First-principles data

Ti4ScN5 in C2/m, #12, neutral missing nitrogen atom (v_N), N-rich by r²SCAN -> defect formation energy 3.21 eV
layered CrLiO2 by r2SCAN+rVV10 -> volume per atom 8.6 Å³/atom [experiment: volume = 8.76 Å³/atom (diffraction)]
AlZn2CuS4 in I-42m, #121 by DD-r2SCANH with spin-orbit coupling -> computed electronic band gap 3.25 eV
Mo4N3 (011) in Imm2, #44 by PBEsol -> surface energy 2.48 J/m^2
PbGa8Pd16Zr7 in Fm-3m, #225 by r²SCAN -> net spin moment 0.00 μ_B/atom
NdTa3O9 in P21/m by r²SCAN -> G 93 GPa, Young's modulus of elasticity 230 GPa
TiTh2O6 in P2_12_12_1, #19 by r2SCAN+U -> G 65 GPa, Young's modulus of elasticity 171 GPa
orthorhombic MnTbO3 by r2SCAN+U -> G 79 GPa, Young's modulus of elasticity 206 GPa
mullite-type Al4Bi2O9 by r²SCAN -> r2SCAN electronic dielectric constant 3.95
Ce3B2N4 in Immm, #71 by r²SCAN (remark: the magnetic order is undecided) -> net spin moment 0.23 μ_B/atom
orthorhombic NiLuO3 (010) by r²SCAN -> surface energy 1.62 J/m^2
V2ZnBa2O8 (010) in P2_1/c, #14 by r2SCAN+U -> surface energy 0.69 J/m^2
Ta5N6 in P63/mcm by r²SCAN -> ΔHf -1.11 eV atom⁻¹
HgAg2GeTeSe3 in Cm, #8, neutral missing silver atom (v_Ag) by r2SCAN+rVV10 -> total magnetic moment change ΔM upon vacancy formation 0.00 μ_B
WV7La8O32 (011) in P1, #1 by r²SCAN -> surface energy 0.58 J/m^2
Ni3Co2Th in P6/mmm, #191 by r²SCAN -> maximum on-site magnetic moment 1.46 μ_B, saturation magnetisation μ_0M_s 0.50 T, abs((N_↑ − N_↓)/(N_↑ + N_↓)) at EF 58 %, E(lowest non-FM order) − E(FM) 23 meV per magnetic atom